Benchmark for CsNb(PO4)2 (C2/m)

### Volume
| source | value | notes |
|---|---|---|
| DFT-PBE | 17.89 Å³/atom | calculated |
| DFT (r2SCAN) | 16.94 Å³/atom | calculated |
| experiment | 16.70 Å³/atom | diffraction |